First-principles data

Experiment gives BiNaO3 (R-3) a volume of 14.31 Å³/atom (diffraction). At the PBE level, ilmenite-type BiNaO3 shows a volume of 15.1 Å³ per atom.
In the lab, In (I4/mmm) shows a volume of 25.49 Å³/atom (diffraction). According to PBEsol, body-centered tetragonal In has a volume of 25.5 Å³ per atom.
At the LDA level, MoOS (space group P4/nmm) shows a volume of 13.2 Å³ per atom.
At the PET-OMat-S (machine-learned potential) level, hexagonal CoTe (space group P6_3/mmc) shows a volume of 17.5 Å³ per atom.
At the PBE+D4 level, cubic ordered Al0.75In0.25P (space group P-43m) shows a volume of 21.4 Å³ per atom.
At the PBEsol level, GaAlSbAs (space group I212121) shows a volume of 25.7 Å³ per atom.
At the PBE+D3(BJ) level, rhombohedral CdPbTe2 (space group R3m) shows a volume of 37.1 Å³ per atom.
According to PW91, zinc-blende Si0.5Ge0.5 has a volume of 22.1 Å³ per atom.